Computed values

the Hf-Pt-Pd compound HfPtPd2 [Cmcm, no. 63] was studied in HSE06, where its D(E) averaged from about 0.4 eV below to about 0.4 eV above EF equals 0.205 states/eV per atom. Within PBEsol, V_Pd^0 in Pd-Au-Zn compound Pd2Au5Zn [Pbam, no. 55] (32-atom host supercell) is found to have a D(E) averaged from about 0.4 eV below to about 0.4 eV above EF of 0.304 states/eV per atom. Within PBEsol, Mn_Ag^0 in Mn-Ag-Al compound MnAgAl2 [P4/mmm, no. 123] (32-atom cell, chemical potentials of the pure elements) is found to have an energy of formation of 0.31 eV. Within PBEsol, NaMg2AlSe4 [I-42m] is found to have a formation energy from the elements of -1.09 eV per atom. Within r2SCAN, HfZr3Co4Zn2 [C2] is found to have a mean Hf–neighbor distance (15 nearest neighbors) of 2.978 Å and a mean Zr–neighbor distance (15 nearest neighbors) of 2.983 Å. Within DD-RSH-CAM, N_S (site 3 of 4) in LiMoS2 (lithium molybdenum sulfide) [P-1, no. 2] (1/24 substitution) (remark: doubtful: the cells may be in different spin or electronic states, so their differences needn't come from the stated change) is found to have a calculated widest band gap in the vicinity of the Fermi level of 1.585 eV, a calculated E_gap (HOMO-LUMO) of 1.585 eV and a maximum atom-resolved spin moment of 1.272 μ_B. Within PET-OMat-S+D3(BJ) (machine-learned potential), Mn substituting for Zn (site 1 of 2) in ZnAs2 [P21/c] (1 in 8) is found to have an energy of substitution of 0.68 eV. fcc copper was studied in LDA, where its D(E) averaged from about 0.4 eV below to about 0.4 eV above EF equals 0.293 states/eV per atom. Gd2Co2B3C [P1, no. 1] was studied in r2SCAN, where its D(E) averaged from about 0.4 eV below to about 0.4 eV above EF equals 0.478 states/eV per atom, its spin polarization ratio near the Fermi energy equals 5.08 %, its maximum atom-resolved spin moment equals 7.029 μ_B and its formation energy referenced to the Cc phases of GdCoC2 and GdCoB2 equals 4.369 meV/atom. Within PBEsol, Mg2Ni10As3P [C2, no. 5] is found to have a V/N of 12.8 Å³ per atom. Within PBEsol, Na2SeS [P63mc] (remark: doubtful) is found to have a total (electronic + ionic) dielectric constant of 8.7. The (100) surface of Mg2Cd3Te5 (magnesium cadmium telluride) [Imm2, no. 44] (4.6 Å thick film) was studied in PBEsol, where its calculated minimum direct band gap equals 2.323 eV. In the lab, Cd0.6Mg0.4Te (alloy, F-43m) shows a band gap of 2.35 eV (film, 5 K). The (10-10) surface of CrPdP (chromium palladium phosphide) [P-62m, no. 189] (5.5 Å thick film) was studied in PBEsol+DMFT, where its max. long-lived d moment (PM state) equals 4.109 μ_B and its maximum instantaneous local moment of a d shell equals 4.228 μ_B. Within r2SCAN+rVV10, Ti_Al (site 3 of 5) in InAl5Sb6 (indium aluminum antimonide) [Pm, no. 6] (1/10 substitution) is found to have a total spin moment ms of the cell of 1 μ_B and a maximum atom-resolved spin moment of 0.952 μ_B. Within TM, CaMg4Ge3 (calcium magnesium germanide) [P4/mmm, no. 123] is found to have a V/N of 21.4 Å³ per atom. Within HSEsol, the (10-10) surface of Mn2Rh3Sb (manganese rhodium antimonide) [P-3m1, no. 164] (11.3 Å thick film) is found to have a work function φ of 4.28 eV. Sr2Pd3AuGa4 [P-4m2] was studied in r2SCAN, where its a-axis length equals 4.511 Å and its c-axis length equals 9.986 Å. Within LDA, a two-dimensional structure of Sn2S3Te [Pmc21, no. 26] (2L) (remark: doubtful) is found to have a work function φ of 5.92 eV. The (110) surface of VMoFe2 [P4/mmm] (3.9 Å film) was studied in PBEsol (remark: doubtful), where its net magnetization equals 0.28 μB per atom. The (101) surface of Cd2GeSe4 [I-42m, no. 121] (10.5 Å thick film) was studied in HISS, where its calculated band-gap energy equals 2.94 eV. Within r2SCAN, As substituting for Se (site 5 of 6) in Cd2Zn2Se3Te [Pm] (1 in 12) is found to have an a-axis length of 7.277 Å, a b-axis lattice constant of 4.231 Å, a c-axis length of 14.04 Å, an average bond length at the dopant site (4 nearest neighbors) of 2.549 Å and an atomic volume change ΔΩ/Ω0 of -0.383 %. The (010) surface of GaAlS2Se [Cm, no. 8] (5.6 Å thick film) was studied in HSE06, where its mean nearest-neighbour distance equals 2.213 Å, its vertical distance between the film's topmost and bottommost nuclei equals 6.046 Å and its shortest interatomic distance equals 2.166 Å. Within PET-OMAD-S (machine-learned potential), Sc_Au^0 in Sc-Au-Zn-Ga compound Sc4AuZnGa2 [R-3m, no. 166] (32-atom cell, chemical potentials of the pure elements) is found to have an energy of formation of 1.86 eV. Within r2SCAN-L, a (110) surface slab of platinum silicide (thickness ≈ 8 Å, Ge substituted for the outermost Si) is found to have a work function φ of 4.64 eV.